[PBEsol] monoclinic Lu1 Mg2 O6 Sb1 (#12): strong-absorption onset (α = 10 μm⁻¹) = 4.202 eV, reflectance (589 nm) = 12.45 %, n(589 nm) = 2.090, extinction coefficient κ (λ = 589 nm) = 0.000, n(193 nm) = 2.445, extinction coefficient κ (λ = 193 nm) = 0.524
[PET-OMAD-S (machine-learned potential)] tetragonal C4 Hf1 Zr4 (#87): C44 = 103.2 GPa, isotropic Poisson ratio (VRH) = 0.216, longitudinal wave speed cL in a polycrystal = 6.609 km s⁻¹, transverse elastic wave velocity in the polycrystal = 3.979 km s⁻¹, Debye temperature ΘD from the average sound velocity = 541.9 K
[TM] hexagonal Fe1 Si2 (#191): mean atomic volume = 12.6 Å^3/atom [measured: Fe1 Si2 (P4/mmm): volume 12.88 Å³/atom (diffraction)]
[PBEsol] B2 MnPd (#221), +2.4% biaxial strain in the (001) plane, other dimensions held (remark: not the ground state): orbital contribution to the magnetic moment of the most magnetic element = 0.006 Bohr magnetons, half-trace of the in-plane stress tensor (compression negative) = 5.955 GPa
[HSE06] Mg3SnSi2O8 (C2/m): calculated minimum direct energy gap = 3.550 eV, median optical transition energy = 10.88 eV
[r2SCAN] tetragonal O3 Sr1 Ta1 (#140), +1% uniaxial strain along [110]: density of electronic states g(E) within roughly 0.2 eV on either side of the Fermi level = 0.242 states/eV per atom, strain energy Es = 1.177 meV atom⁻¹, uniaxial stress (tension positive) = 3.098 GPa
[PET-OMat-S (machine-learned potential)] rhombohedral Hf1 Lu2 O6 Sr1 (#148), -1% biaxial strain in the (0001) plane: strain energy Es = 2.809 meV atom⁻¹, half-trace of the in-plane stress tensor (compression negative) = -3.032 GPa
[SCAN] tetragonal Cu2 Ga1 In1 S4 (#121): calculated band gap Eg = 0.53 eV
[MACE-MPA-0 (machine-learned potential)] hexagonal Au1 Mn3 V2 (#194): bulk elastic modulus = 163 GPa
[PBEsol] cubic Mn1 S4 Zr2 (#227), spins alternating (001) planes: density of electronic states g(E) within roughly 0.4 eV on either side of the Fermi level = 0.525 states/eV per atom, max. atomic spin moment ms = 3.556 Bohr magnetons, energy relative to the FM-initialized state = 18.96 meV per Mn atom
[SevenNet-l3i5 (machine-learned potential)] tetragonal Co2 Fe5 Ni1 Pt2 (#99), +1.2% biaxial strain in the (100) plane: mean atomic volume = 12.4 Å^3/atom
[rev-vdW-DF2] tetragonal Mn4 Ta5 W1 (#123), at 3 GPa: density of electronic states g(E) within roughly 0.2 eV on either side of the Fermi level = 0.517 states/eV per atom
[r2SCAN+SOC] tetragonal Ga2 Hf3 (#127), +2% biaxial strain in the (001) plane (remark: doubtful): strain energy Es = 3.477 meV atom⁻¹
[SCAN] Ni5B2 (Cmmm), no spin (remark: doubtful: it includes the strain energy of another functional's geometry): energy with respect to the ferromagnetically initialized state = 31.99 meV per Ni atom
[PBEsol] monoclinic Al1 In3 Sb4 (#10), +2.4% shear strain between [100] and [010]: density of electronic states g(E) within roughly 0.2 eV on either side of the Fermi level = 0.598 states/eV per atom, strain energy Es = 1.123 meV atom⁻¹, shear stress τ = 0.542 GPa
[HSE06] orthorhombic Ir3 Ni4 (#44): net magnetization = 0.66 Bohr magnetons per atom
[HSE06] YAg (Cmcm) (remark: without LO-TO splitting): highest Γ-point phonon frequency = 144 cm⁻¹
[PET-OMAD-S (machine-learned potential)] Mo6SnSi (P4/mmm): mean atomic volume = 15.4 Å^3/atom
[r2SCAN] rhombohedral Co1 Fe2 Mn3 Ni2 (#160): calculated band gap Eg = 0.00 eV
[PBEsol] monoclinic Co2 Mo1 Ni1 Si5 (#8): formation energy = -0.47 eV/atom
[LDA] LaLiGa (P63/mmc): calculated band gap Eg = 0.00 eV
[PBEsol] rutile VO₂, +3% uniaxial strain along [110], other dimensions held: density of electronic states g(E) within roughly 0.2 eV on either side of the Fermi level = 0.532 states/eV per atom, spin polarization around the Fermi energy = 84.08 %, max. atomic spin moment ms = 1.057 Bohr magnetons, strain energy Es = 12.67 meV atom⁻¹, uniaxial stress (tension positive) = 13.82 GPa
[r2SCAN] BiO2 (C2/c), +3% biaxial strain in the (100) plane (remark: doubtful): mh* (harmonic average over directions) = 2.187 mₑ
[r2SCAN] infinite-layer CaCoO₂ (#123), at 4 GPa: lattice constant a = 3.790 Å, cell length c = 3.131 Å, crystal density = 4.836 g/cc, average nearest-neighbour interatomic distance = 2.036 Å, Co-site bond length averaged over the 4 nearest neighbours = 1.895 Å